LDA gives β-GaS (P63/mmc) a cell volume per atom of 20.7 Å³/atom. When GaS (P63/mmc) is measured, the volume is 21.57 Å³/atom (diffraction).
r2SCAN gives cubic SrMn$_{3}$Ge$_{4}$O$_{12}$ (Im$\bar{3}$, #204) a maximum site-projected spin moment of 4.560 μB.